Computed values

| Compound | Space group | Case | experiment | Functional | Remark | Result |
|---|---|---|---|---|---|---|
| Mn2PtPd | Pmmm, orthorhombic | +3.6% uniaxial deformation along [100] | unstrained Mn2PtPd (L1_0 (CuAu-I type), Pt/Pd disordered, P4/mmm): ordered moment 4.093 μB (for Mn, 296 K, neutron powder diffraction) | LDA | - | largest spin moment on one atom 3.445 μB |
| tetragonal spinel Mn3O4 | - | +2% biaxial strain in (100), no Poisson relaxation | unstrained Mn3O4 (hausmannite, I41/amd): ordered moment 3.25 μB (for Mn, 4.7 K, octahedral B' site) | HSE06 | not the ground state | largest spin moment on one atom 4.045 μB |
| Sr3FeIrO6 | R-3c, rhombohedral | - | - | PBEsol | - | largest spin moment on one atom 3.779 μB |
| Sr2YCo13B2 | P6/mmm, hexagonal | - | - | PBE | - | largest spin moment on one atom 1.740 μB |
| double perovskite Ba2NiMoO6 | Fm-3m | at 4.5 GPa | Ba2NiMoO6 (Fm-3m) at ambient pressure: ordered moment 2.04 μB (for Ni, neutron powder diffraction) | PBEsol | - | largest spin moment on one atom 1.596 μB |
| alpha-BiFeO3 | - | - | ordered moment 3.9 μB (for Fe, give or take 0.2, including the spin that spreads onto neighbouring oxygen, at 5 K, by inelastic neutron scattering, on a single crystal) | r²SCAN | - | largest spin moment on one atom 3.956 μB |
| DyBi2O4Br | P4/mmm, tetragonal | same cell size and shape as DyBi2O4Cl | - | PBE | - | largest spin moment on one atom 4.829 μB |
| TiTaO4 | Cmmm, orthorhombic | same cell size and shape as YTaO4 | - | HSEsol | - | largest spin moment on one atom 0.915 μB |
| Ba2NiOF5 | C2/c, monoclinic | - | - | PBE+U | - | largest spin moment on one atom 1.430 μB |
| CoVS2Br2 | - | sheet | - | PBE+U | - | largest spin moment on one atom 1.710 μB |
| Li3Mn3SbO8 | C2/m | - | - | PBEsol | - | largest spin moment on one atom 4.306 μB |
| K2MnS2 | Ibam, orthorhombic | - | ordered moment 2.279 μB (orthorhombic K2MnS2 type, single crystal, for Mn, 4 K, single-crystal neutron diffraction) | PBE | not the ground state | largest spin moment on one atom 4.061 μB |
| CrAlO2Cl2 | Pmm2, orthorhombic | -1.5% uniaxial deformation along [010] | - | LDA+U | - | largest spin moment on one atom 2.876 μB; energy relative to the unstrained cell 2.645 meV/atom; uniaxial stress, positive in tension -3.831 GPa |
| barium monoferrite (BaFe2S4) | - | +1% uniaxial deformation along [100] | - | PBE | - | largest spin moment on one atom 2.598 μB; energy relative to the unstrained cell 0.139 meV/atom; uniaxial stress, positive in tension 0.249 GPa |
| NaNdS2 | R-3m, rhombohedral | biaxially strained by +1% in the (0001) plane | - | r²SCAN0+D4 | - | largest spin moment on one atom 2.991 μB |
| MnCdTe2 | R3m | on the lattice of MnHgTe2 | - | LAK | - | largest spin moment on one atom 4.403 μB |
| calcite-type MnCO3 | - | +0.5% uniaxial deformation along [11-20] | unstrained MnCO3 (calcite, R-3c): ordered moment 5 μB (for Mn) | PBEsol | - | largest spin moment on one atom 4.124 μB; energy relative to the unstrained cell 0.086 meV/atom; uniaxial stress, positive in tension 0.661 GPa |
| MnZnSe2 | C2/m, monoclinic | biaxially strained by +2% in the (001) plane | - | LDA | - | largest spin moment on one atom 4.450 μB |
| CoMnSbO6 | P42nm, tetragonal | - | - | PBE+U | - | largest spin moment on one atom 3.240 μB |
| ilmenite-type MnSnO3 | - | biaxially strained by +1.5% in the (0001) plane | - | LDA+U | - | largest spin moment on one atom 4.612 μB |
| CuVSiO4 | Cmcm, orthorhombic | - | - | r²SCAN | - | largest spin moment on one atom 1.960 μB |
| MnBi2Se2Te2 | R3m, rhombohedral | - | - | LDA | - | largest spin moment on one atom 4.629 μB |
| NaV3Fe2O8 | R3m | - | - | PBE+U | - | largest spin moment on one atom 4.280 μB |
| Cs2Cu3MnO4 | Ibam, orthorhombic | - | - | PBE+U | - | largest spin moment on one atom 4.480 μB |